Computed values

a (10-10)-oriented intermetallic Pd2Ag7 surface [P-31m] (d_slab = 12.8 Å) was studied in HSE (remark: doubtful), where its density of states within about 0.2 eV of the Fermi energy equals 0.301 states/eV per atom. Within N12, Ti4N3 [I4/mmm] is found to have a density of states within about 0.2 eV of the Fermi energy of 0.575 states/eV per atom. Within OFR2, ordered Ta0.5Nb0.5C [P4/nmm] is found to have a density of states within about 0.2 eV of the Fermi energy of 0.338 states/eV per atom. Within GGA-PBEsol, a (010)-oriented intermetallic SrPdNiGa5 surface [Imm2] (d_slab = 10.7 Å) is found to have a density of states within about 0.2 eV of the Fermi energy of 0.502 states/eV per atom. Within HISS+SOC, a (110)-oriented intermetallic ScTiIrNi surface [F-43m] (d_slab = 10.9 Å) is found to have a density of states within about 0.2 eV of the Fermi energy of 0.475 states/eV per atom. A (11-20) surface slab of intermetallic Ni2CuIn2 (about 8 Å thick, orientation given in the ordered crystal's axes, with silver in place of the outermost indium) was studied in HISS (remark: doubtful), where its density of states within about 0.2 eV of the Fermi energy equals 0.312 states/eV per atom. The (110) surface of Sc5Co2 [C2/c] (10.8 Å film) was studied in r²SCAN, where its density of states within about 0.2 eV of the Fermi energy equals 0.947 states/eV per atom. Within HSE12, V7Ru [I4/mmm] is found to have a density of states within about 0.2 eV of the Fermi energy of 0.750 states/eV per atom. Within DFT-LDA, B1 CeSb is found to have a density of states within about 0.2 eV of the Fermi energy of 5.385 states/eV per atom, a ⟨vF⟩ of 0.517 10⁵ m/s, a spin polarization near the Fermi level of 86.04 % and a maximum local spin moment of 0.687 Bohr magnetons. Experimentally, it has an ordered moment of 2 μB (magnetically ordered phases, for Ce, quoted from earlier experiments). Within r²SCAN, a (110)-oriented intermetallic MnCoPtGa surface [F-43m] (d_slab = 8.4 Å) is found to have a density of states within about 0.2 eV of the Fermi energy of 0.379 states/eV per atom, a spin polarization near the Fermi level of 6.28 % and a maximum local spin moment of 3.982 Bohr magnetons. intermetallic AgCu4 [P4/mmm] was studied in BEEF-vdW, where its density of states within about 0.2 eV of the Fermi energy equals 0.293 states/eV per atom. a (010)-oriented MoSi3C4 surface [Cm] (d_slab = 6.1 Å) was studied in DFT-LDA, where its density of states within about 0.2 eV of the Fermi energy equals 0.333 states/eV per atom. Within HSEsol, a (001)-oriented surface of hafnium antimonide (Hf2Sb) [I4/mmm] (d_slab = 14.2 Å) is found to have a density of states within about 0.2 eV of the Fermi energy of 0.895 states/eV per atom. Within MS-PBEl, the (0001) surface of Pd2AuSn4 [R-3m] (9.2 Å film) is found to have a density of states within about 0.2 eV of the Fermi energy of 0.628 states/eV per atom. Within PBEsol+SOC, a (110)-oriented L10 NiCo surface (d_slab = 5.1 Å) is found to have a density of states within about 0.2 eV of the Fermi energy of 1.582 states/eV per atom, a maximum local spin moment of 1.886 Bohr magnetons and a highest atom-resolved orbital moment mL in absolute value of 0.140 Bohr magnetons. Within vdW-DF3-opt1, a (010)-oriented Au2GeBi2 surface [P-1] (d_slab = 18.0 Å) is found to have a density of states within about 0.2 eV of the Fermi energy of 0.425 states/eV per atom. Within HSE, Pd2CuAl3 [P4/mmm] is found to have a density of states within about 0.2 eV of the Fermi energy of 0.216 states/eV per atom. barium iridium oxide (Ba6IrO2) [C2/m] was studied in HSE12s, where its density of states within about 0.2 eV of the Fermi energy equals 0.631 states/eV per atom. A (001) surface slab of intermetallic TaPt2 (film thickness ca. 8 Å, Miller–Bravais indices {11-20} in the underlying hexagonal lattice) was studied in GGA-PBEsol, where its density of states within about 0.2 eV of the Fermi energy equals 0.511 states/eV per atom. a (11-20)-oriented intermetallic AgZn2Ga surface [R3m] (d_slab = 7.3 Å) was studied in r²SCAN, where its density of states within about 0.2 eV of the Fermi energy equals 0.304 states/eV per atom. a (10-11)-oriented intermetallic Mg4YCu2 surface [R-3m] (d_slab = 4.1 Å) was studied in GGA-PBEsol, where its density of states within about 0.2 eV of the Fermi energy equals 0.675 states/eV per atom. Within HISS+SOC, gold tin antimonide (Au2SnSb) [R3m] is found to have a density of states within about 0.2 eV of the Fermi energy of 0.379 states/eV per atom and a ⟨vF⟩ of 10.85 10⁵ m/s. Within HSE12s, a (100)-oriented surface of strontium zinc aluminum silicide (SrZn2AlSi) [I4mm] (d_slab = 6.4 Å) (remark: doubtful) is found to have a density of states within about 0.2 eV of the Fermi energy of 0.406 states/eV per atom. a (10-11)-oriented intermetallic Ag7In6 surface [R-3m] (d_slab = 14.4 Å) was studied in r²SCAN, where its density of states within about 0.2 eV of the Fermi energy equals 0.266 states/eV per atom. A (010)-oriented surface of vanadium nickel germanide (VNiGe) [P2_1/m] (d_slab = 12.1 Å) was studied in HSE, where its density of states within about 0.2 eV of the Fermi energy equals 0.495 states/eV per atom. Within r2SCAN+rVV10, the (100) surface of Hf2WGa2 [P4/mbm] (13.8 Å film) is found to have a density of states within about 0.2 eV of the Fermi energy of 0.780 states/eV per atom. Within HSE, the (010) surface of FeAuSb4 [P21/c] (9.6 Å film) is found to have a density of states within about 0.2 eV of the Fermi energy of 0.180 states/eV per atom. Within GGA-PBEsol, the (100) surface of CaHf2Ir2 [I4/mmm] (8.8 Å film) is found to have a density of states within about 0.2 eV of the Fermi energy of 0.827 states/eV per atom. A (100)-oriented surface of barium palladium copper antimonide (BaPdCuSb2) [P4/nmm] (d_slab = 4.7 Å) was studied in r2SCAN+SOC (remark: doubtful), where its density of states within about 0.2 eV of the Fermi energy equals 0.415 states/eV per atom. Within r²SCAN, the (001) surface of V3SiC [Pnma] (11.1 Å film) is found to have a density of states within about 0.2 eV of the Fermi energy of 0.708 states/eV per atom. Within DFT-LDA, the (010) surface of Au2GaSn2 [Cmc21] (19.4 Å film) is found to have a density of states within about 0.2 eV of the Fermi energy of 0.297 states/eV per atom. Within r2SCAN+SOC, intermetallic Ir3RhIn4 [I4/mmm] is found to have a density of states within about 0.2 eV of the Fermi energy of 0.473 states/eV per atom.